{"compound": "Al7P3As2Sb2", "space_group": "No. 160", "system": "(0001) biaxial strain, ε = -4.5%", "method": "r2SCAN", "lattice strain Δd/d0 of the (0001) planes [%]": 2.445}
{"compound": "SnGeTe2", "space_group": "No. 123", "system": "(100) biaxial strain, ε = -1%", "method": "PET-OMat-S (machine-learned potential)", "minimum optical phonon frequency ω_min at the Γ point (imaginary modes negative) [cm^-1]": -102.5}
{"compound": "CeO", "space_group": "Fm-3m", "method": "PET-OMat-S (machine-learned potential)", "remark": "without LO-TO splitting", "ω_max(Γ) [cm^-1]": 374}
{"compound": "InAgTe2", "space_group": "No. 113", "system": "(100) biaxial strain, ε = +4.5%", "method": "vdW-DF-cx", "remark": "doubtful", "electronic density of states near the Fermi level (within about 0.2 eV) [states/eV per atom]": 0.285}
{"compound": "ZnGeN2", "space_group": "No. 160", "method": "PET-OMat-S (machine-learned potential)", "G_VRH [GPa]": 78.08, "Young's modulus (Voigt–Reuss–Hill average) [GPa]": 197.9, "elastic stiffness coefficient c11 [GPa]": 265.7, "elastic stiffness coefficient c12 [GPa]": 95.64, "elastic stiffness coefficient c13 [GPa]": 66.72, "elastic stiffness coefficient c33 [GPa]": 288.0}
{"compound": "NbWMo2Se8", "space_group": "P3m1", "method": "GFN1-xTB (tight binding)", "atomic volume [A^3/atom]": 19.0}
{"compound": "Pb3Hf3Al2C2", "space_group": "No. 115", "method": "PET-OMat-S (machine-learned potential)", "minimum optical phonon frequency ω_min at the Γ point (imaginary modes negative) [cm^-1]": -76.19}
{"compound": "Sr3Ta2SnO9", "space_group": "P4/mmm", "method": "MACE-MPA-0 (machine-learned potential)", "remark": "without LO-TO splitting", "ω_max(Γ) [cm^-1]": 621}
{"compound": "CaPt2Al9", "space_group": "No. 191", "method": "PBE", "electronic density of states near the Fermi level (within about 0.4 eV) [states/eV per atom]": 0.335}
{"compound": "B2 PdAl", "space_group": "Pm-3m", "system": "-1% biaxial strain in the (110) plane", "method": "MEAM (force field)", "atomic volume [A^3/atom]": 13.1}
{"compound": "AlSb", "space_group": "F-43m", "method": "CHGNet 0.3.0+D3(BJ) (machine-learned potential)", "incompressibility [GPa]": 54, "experiment": "bulk modulus 58.2 GPa (zincblende)"}
{"compound": "HfWN2", "space_group": "P-6m2", "system": "at 2 GPa", "method": "PBEsol", "atomic volume [A^3/atom]": 10.6}
{"compound": "rutile GeO2", "space_group": "No. 136", "system": "(001) biaxial strain, ε = +1%", "method": "PBE", "remark": "without LO-TO splitting", "ω_max(Γ) [cm^-1]": 770, "experiment": "unstrained GeO2 (rutile-type, P42/mnm): highest zone-centre phonon 873 cm⁻¹ (300 K, micro-Raman spectroscopy)"}
{"compound": "fcc Ru", "method": "PBEsol", "atomic volume [A^3/atom]": 13.4, "experiment": "Ru (P63/mmc): volume 13.55 Å³/atom (diffraction)"}
{"compound": "GeSi11", "space_group": "No. 25", "system": "uniaxially strained by +2% along [010]", "method": "GFN1-xTB (tight binding)", "minimum optical phonon frequency ω_min at the Γ point (imaginary modes negative) [cm^-1]": 80.74}
{"compound": "Sn4Ge9Si3", "space_group": "No. 156", "method": "PET-OMAD-S (machine-learned potential)", "G_VRH [GPa]": 30.63, "Young's modulus (Voigt–Reuss–Hill average) [GPa]": 78.15, "elastic stiffness coefficient c11 [GPa]": 100.4, "elastic stiffness coefficient c12 [GPa]": 39.55, "elastic stiffness coefficient c13 [GPa]": 31.56, "elastic stiffness coefficient c33 [GPa]": 116.3}